First-principles data

| crystal | space group | case | method | result | measured |
|---|---|---|---|---|---|
| NaInSe2 | R-3m, no. 166 | - | PBEsol | atomic volume 23.7 Å3/atom | volume = 23.79 Å³/atom (diffraction) |
| TaMn2Al | Fm-3m | (110) surface, 8.4 Å film | LDA | magnetization M 0.63 μB/atom | - |
| D0a NbNi3 | - | neutral vacant Ni site (site 1 of 2), 32-atom cell, Ni-rich growth conditions | PBEsol | formation enthalpy 1.74 eV | - |
| PbAl2S4 | Cccm | Cd substituting for Al, 1 in 8 | PBE | calculated largest eigenvalue gap in the neighborhood of the Fermi level 2.504 eV; calculated electronic gap between occupied and empty levels 0.000 eV | - |